| Crystal | Space group | Case | experimental value | Method | Remark | Calculated energy band gap [eV] |
|---|---|---|---|---|---|---|
| Sc3In2GaN6 | Amm2 | - | - | DFT (PBEsol) | - | 0.8 |
| In$_6$NP$_4$As | R3 | - | - | DFT (LDA) | - | 0.0 |
| Ca$_2$Mg$_3$Zn | R-3m | - | - | DFT (PBEsol) | - | 0.0 |
| Mo$_3$In | P4/mmm | - | - | HSE12s | - | 0.0 |
| GaAl$_3$Sb$_3$As | Pmm2 | - | - | hybrid DFT (HSE06) | - | 1.2 |
| SnGe$_3$ | Cmcm | - | - | BEEF-vdW | - | 0.0 |
| Hf$_3$NbCN$_3$ | Pm-3m | - | - | hybrid DFT (HSE06) | - | 0.0 |
| YIn$_3$GaN$_5$ | R3m | on the lattice of ScIn3GaN5 | - | hybrid DFT (HSE06) | - | 1.4 |
| TaMnRu2 | P4/mmm | - | - | PBEsol+SOC | - | 0.0 |
| Ta$_2$Co | I4/mcm | +2% biaxial strain in the (110) plane, other dimensions held | unstrained Ta2Co (C16, I4/mcm): band gap = 0 eV (a metal, no gap) | hybrid DFT (HSE06) | - | 0.0 |
| Ru2Rh3Al5 | P4/mmm | - | - | DFT (PBEsol) | - | 0.0 |
| Mo$_8$Si$_3$Ge | P422 | - | - | hybrid DFT (HSE06) | - | 0.0 |
| KNaHOCl | Pm | - | - | hybrid DFT (HSE06) | - | 5.6 |
| Y3Sb2Se | P-3m1 | - | - | HSE12s+SOC | - | 0.0 |
| GaAlNP | Cc | - | - | DD-RSH-CAM | - | 2.6 |
| Ni$_2$Co$_3$Pd | P-6m2 | -1% biaxial strain in the (11-20) plane | - | HISS | doubtful: the cell isn't fully relaxed | 0.0 |
| In4As3P | Cm | - | - | PBEsol+D3(BJ) | - | 0.0 |
| Ba2Al7Sn | P-4m2 | on the lattice of Ba2Al7Ge | - | DFT (PBEsol) | - | 0.0 |
| Mg$_2$HgSeTe$_2$ | P1 | - | - | DFT (r2SCAN) | - | 1.5 |
| HfNb$_3$O$_6$ | R-3 | - | - | DFT (LDA) | - | 0.9 |
| hexagonal close-packed Ar | - | at 4 GPa | Ar (Fm-3m) at ambient pressure: band gap = 14.2 eV (exciton series limit in absorption and reflection) | PBE0-1/3 | - | 12.4 |
| Cu2SnS3 | Imm2 | +1% biaxial strain in the (001) plane | - | hybrid DFT (HSE06) | doubtful | 0.6 |
| Zr$_3$Sc$_3$Ru$_2$Pt$_4$ | I4/mmm | - | - | DFT (LDA) | - | 0.0 |
| Li$_3$MoO$_3$F$_3$ | R3 | - | - | DFT (LDA) | - | 4.2 |
| AlGaSnI$_6$ | R3 | - | - | r²SCAN50 | - | 4.9 |
| LiF | - | +0.8% biaxial strain in the (110) plane | unstrained LiF (Fm-3m): band gap = 13.6 eV (direct) | DD-r²SCANH | - | 15.4 |
| Mo$_3$S$_2$SeTe$_3$ | Cm | at 2 GPa | - | DFT (PBEsol) | - | 0.5 |
| BaSrMgB2S6 | Cm | +2% biaxial strain in the (100) plane | - | DFT (PBEsol) | - | 1.6 |
| Ba$_2$Ag$_2$SeTeH$_2$ | P4mm | - | - | HISS+SOC | - | 2.5 |
| HgBe$_3$Te$_4$ | Amm2 | - | - | DFT (PBEsol) | - | 0.6 |
| Mg$_2$SeTe | P4/mmm | - | - | DD-PBE0 | - | 1.4 |
| Zr3Ir6Fe2Co | C2/m | - | - | vdW-DF-cx | - | 0.0 |